Computed values

Mg2Ni3Si2 (Pmma) by r2SCAN => V/N 14 Å^3/atom
Zn6AgCu (Pmm2, no. 25) by r2SCAN => V/N 14 Å^3/atom
Ag6Se2S (P4_2/mnm, no. 136) by r2SCAN => V/N 23 Å^3/atom
UCaI6 (C2/c, no. 15) by r2SCAN+rVV10 => V/N 44 Å^3/atom
ZrHfSe6 (Pm, no. 6) by r2SCAN+rVV10 => V/N 24 Å^3/atom
Ni9ScSr2 (R-3m, no. 166) by r2SCAN => V/N 14 Å^3/atom
Cs3PaU2Se6 (C2/m) by r2SCAN+rVV10 => V/N 33 Å^3/atom
VLa3N5 (I4/mcm, no. 140) by r2SCAN => V/N 15 Å^3/atom
ScCeCsS5 (Cmcm, no. 63) by r2SCAN+rVV10 => V/N 26 Å^3/atom
Mn2CaO6 (C2/m, no. 12) by r2SCAN+U => V/N 12 Å^3/atom
RbPO3 (P21/c) by r2SCAN => V/N 17 Å^3/atom [observed: volume = 16.50 Å³/atom (diffraction)]
PdCeSb2 (P4/nmm, no. 129) by r2SCAN => V/N 25 Å^3/atom
HgCuTlSe2 (P2/c, no. 13) by r2SCAN+rVV10 => V/N 26 Å^3/atom
CuPd6Mo (P4/mmm, no. 123) by r2SCAN => V/N 15 Å^3/atom
BaIr2Cu (R3m) by r2SCAN => V/N 23 Å^3/atom
Au3KRb2As2 (R-3m, no. 166) by r2SCAN+rVV10 => V/N 29 Å^3/atom
Al4Sr3Ge2 (P-62m, no. 189) by r2SCAN => V/N 24 Å^3/atom
AuIrBa4I2 (P2/m, no. 10) by r2SCAN+rVV10 => V/N 39 Å^3/atom
SrMo2(PO4)3 (P-1) by r2SCAN+U => V/N 14 Å^3/atom
ScAc2ErO6 (P2_1/c, no. 14) by r2SCAN => V/N 15 Å^3/atom
Al2PuAmO6 (Cm) by r2SCAN => V/N 11 Å^3/atom
C26H24Br2CuN4O8 (P-1, no. 2) by r2SCAN+rVV10 => V/N 10 Å^3/atom
GaFeLi2O4 (P2/m, no. 10) by r2SCAN+U => V/N 9 Å^3/atom
FeZr4Si (P4/mcc, no. 124) by r2SCAN => V/N 19 Å^3/atom